According to PBE, PbCd2SSe2 (No. 44) has an energy of formation of -0.5 eV/atom.

At the GFN1-xTB (tight binding) level, Ge3Si2C (No. 44) (P = 10 GPa) shows a volume of 17 Å³/atom.

According to PBE+U, Ba2CoVO6 (P-3m1) has a lattice constant a of 5.760 Å and a lattice constant c of 4.811 Å.

Experiment gives BaZrO3 (Pm-3m) a band gap of 5.3 eV (cubic perovskite). According to GW (G0W0 from LDA), cubic BaZrO3 (Pm-3m) has a theoretical band gap of 4.8 eV.

At the PBE level, In2CN (No. 166) shows a bulk modulus of 137 GPa.

According to rigid-ion Morse (force field), Al2GeSiO7 (No. 8) has a volume of 10 Å³/atom.

At the PBE+U level, BaEu4Cl10 (No. 139) shows a lattice constant a of 5.013 Å and a lattice constant c of 35.58 Å.

At the PBEsol level, ordered AlAs0.5Sb0.5 (No. 115) (-1% uniaxial deformation along [100]) shows a theoretical band gap of 0.6 eV.

According to PBEsol, RhCuAl2 (P4/mmm) has a lowest optical phonon at the zone centre (negative if imaginary) of 131.5 cm⁻¹.

In the lab, RhTe (P63/mmc) shows a volume of 19.51 Å³/atom (diffraction). According to PBEsol, RhTe (No. 225) has a volume of 20 Å³/atom.

At the PBEsol+D3(BJ) level, Zn2GaAl3O8 (No. 8) (remark: doubtful: it includes the strain energy of another functional's geometry) shows an energy of formation of -2.4 eV/atom.

At the PBE level, Sc5Ni4Si2P4 (No. 71) shows a net moment of 0.0 μB/atom.

Measurements on BaO (Fm-3m) find a smallest direct gap of 3.98 eV (NaCl type, single crystal, 2 K, direct gap at X point). At the LDA level, rocksalt BaO (No. 225) shows a theoretical smallest direct gap of 1.696 eV.

At the r2SCAN level, HfTiN (Pmn21) (-1.6% uniaxial strain along [010]) shows a density of states within about 0.2 eV of the Fermi level of 0.440 states/eV per atom, an energy relative to the unstrained cell of 1.194 meV/atom and a uniaxial stress, positive in tension of -1.313 GPa.

Experiment gives LaAl2 (Fd-3m) a bulk modulus of 69 GPa. At the PET-OMAD-S (machine-learned potential) level, cubic Laves phase LaAl2 (No. 227) shows a bulk modulus of 62 GPa.

According to r2SCAN, Ag (Im-3m) (remark: doubtful) has a density of states within about 0.2 eV of the Fermi level of 0.270 states/eV per atom.

According to PBE, PdCo2 (No. 187) has a net moment of 1.3 μB/atom.

According to PBE+D3(BJ), PbZnSSe (No. 156) (+1.5% uniaxial deformation along [1-100]) has a volume of 25 Å³/atom.

At the PBE level, AlInGa2O6 (No. 164) (biaxially strained by +1.5% in the (10-10) plane) shows a theoretical smallest direct gap of 1.939 eV.

At the Tersoff (force field) level, ordered Si0.5Ge0.5 (No. 156) (biaxially strained by +3% in the (0001) plane) shows an energy relative to the unstrained cell of 22.70 meV/atom and a mean in-plane stress, positive in tension of 5.439 GPa.

At the WC level, InGa3Al2N6 (No. 8) shows a hole mass (harmonic mean over directions) of 0.581 m_e.

According to SevenNet-0 (machine-learned potential), VMoGe4 (No. 11) (-3% uniaxial deformation along [100]) has a volume of 16 Å³/atom.

According to PW91, NaI (No. 225) (biaxially strained by +1.6% in the (110) plane) has an energy relative to the unstrained cell of 1.457 meV/atom and a mean in-plane stress, positive in tension of 0.422 GPa.

According to PET-OMat-S (machine-learned potential), MnFeNi6 (P4/mmm) (-2.4% biaxial strain in the (110) plane) has a volume of 11 Å³/atom.

According to GFN1-xTB (tight binding), ordered Mo0.5W0.5S2 (No. 187) (biaxially strained by +0.5% in the (0001) plane) (remark: doubtful: it relaxed to a cell whose proportions differ from the given one's by over 8%) has an energy relative to the unstrained cell of 0.570 meV/atom and a mean in-plane stress, positive in tension of 1.046 GPa.

At the PBE+U level, Li3Cr2SbO6 (No. 12) shows a largest spin moment on one atom of 3.710 μB.

According to PET-MAD-S 1.6+D3(BJ) (machine-learned potential), SiPBr (No. 46) (remark: doubtful: it relaxed to a cell whose proportions differ from the given one's by over 8%) has a shear modulus (Hill average) of 7.00 GPa, a Young's modulus (Hill average) of 18.09 GPa and a Poisson's ratio (Hill average) of 0.292.

According to PBE, Ti4CN3 (No. 65) (ε = +1.6% along [001], all other strain components zero) has a density of states within about 0.2 eV of the Fermi level of 0.388 states/eV per atom, an energy relative to the unstrained cell of 3.822 meV/atom and a uniaxial stress, positive in tension of 7.964 GPa.

According to PBE0, WMo3Se2Te6 (No. 44) has a theoretical smallest direct gap of 1.696 eV.

In experiments on unstrained CuGaO2 (rhombohedral delafossite, R-3m), the highest zone-centre phonon is 729 cm⁻¹ (Raman spectroscopy). At the r2SCAN level, 2H-CuGaO2 (biaxially strained by +1% in the (0001) plane) (remark: without LO-TO splitting) shows a top optical phonon of 762 cm-1.

According to rev-vdW-DF2, Ge4SSe2Te (Pm) (-2% uniaxial strain along [010]) has a volume of 24 Å³/atom.

In the lab, SrSnO3 (Pnma) shows an optical gap of 3.88 eV (298 K, direct allowed, undoped sample, UV-visible absorption). According to GW (G0W0 from PBE), SrSnO3 (No. 221) (P = 20 GPa) has a theoretical band gap of 4.7 eV.